FeIrCuZn (F-43m, #216) by RPA@PBEsol (remark: doubtful: it includes the strain energy of another functional's geometry) => ΔEf -0.07 eV atom⁻¹
VCuGa2 (P4/mmm, #123) by DFT (r2SCAN) => ΔEf -0.21 eV atom⁻¹
Ca2Ir3Pb (R-3m, #166) by MACE-MPA-0 (machine-learned potential) => V/N 20.0 Å3/atom
demicheleite-(I) (BiSI) (Pnma) by r2SCAN+D3(BJ) => theoretical bandgap 2.11 eV; vs measured: optical gap = 1.64 eV (optical absorption)
HgMn3Se3Te (P3m1, #156), spins ferromagnetic by DFT (PBEsol) => magnetization M 1.86 Bohr magnetons per atom
Ba3CaTe4 (P4/mmm) by DFT (PBEsol) => ΔEf -1.71 eV atom⁻¹
Ta2Nb2VN5 (P-6m2, #187), -1.5% biaxial strain in the (0001) plane by DFT (r2SCAN) => V/N 10.2 Å3/atom
Y4Au3Zn (P4/mmm), -3% biaxial strain in the (001) plane by DFT (r2SCAN) => V/N 22.3 Å3/atom
C2N2S2Se (Pnma), at 1 GPa by HSE06+D3(BJ) => theoretical bandgap 3.18 eV
TiNbCo3Al3 (Pmm2, #25), on the lattice of TiNbRu3Al3 by DFT (r2SCAN) => average distance from each atom to its closest neighbor 2.598 Å, mean distance between the cobalt site and the 14 closest atoms 2.847 Å
Fe2Co3PtNi2 (Pmm2, #25) by HSE12s (remark: doubtful: the cell isn't fully relaxed) => magnetization M 2.02 Bohr magnetons per atom
Ba3ScFe2O9 (P-3m1, #164) by hybrid DFT (HSE06) => theoretical bandgap 0.00 eV
InGa2BSb4 (R3m, #160) by DFT (r2SCAN) => V/N 27.7 Å3/atom
Bi6S4Se2Te3 (Cm) by rev-vdW-DF2 (remark: doubtful) => hole eff. mass (directional harmonic avg.) 0.284 m0
Sn2S2SeTe (P21/m, #11) by PET-OMat-S (machine-learned potential) (remark: doubtful: it relaxed to a cell whose proportions differ from the given one's by over 8%) => bulk modulus B0 12 GPa
Ta5Mn4Co (P4/mmm, #123) by DFT (PBEsol) => V/N 13.9 Å3/atom
NaGeBiTe3 (P3m1, #156), +2% uniaxial strain along [0001] by DFT (r2SCAN) => conduction-band effective mass 0.19 m0
TiTaIrRu5 (Pmm2) by hybrid DFT (HSE06) => V/N 14.1 Å3/atom
MgC2 (P42/mnm, #136), +0.75% biaxial strain in the (110) plane by hybrid DFT (HSE06) => conduction-band effective mass 0.42 m0
Sr2FeO4 (I4/mmm, #139), spins up-up-down-down by WC => average DOS within approximately ±0.4 eV of the Fermi level 0.350 states/eV per atom, maximum local spin moment 2.692 Bohr magnetons; vs measured: Sr2FeO4 (I4/mmm): ordered moment = 2.65 μB (for Fe, 1.8 K, neutron powder diffraction)
ScB3N4 (P-43m), P-43m order by DFT-LDA => V/N 7.6 Å3/atom
AsCl5 (P21/c, #14) by DFT-LDA => hole eff. mass (directional harmonic avg.) 3.743 m0
UPt2Sn (P63/mmc, #194), +1.6% biaxial strain in the (0001) plane by DFT (r2SCAN) (remark: doubtful: the cell isn't fully relaxed) => V/N 22.2 Å3/atom
Cr3GaTiSe8 (R3m), spins parallel by AM05 => V/N 21.1 Å3/atom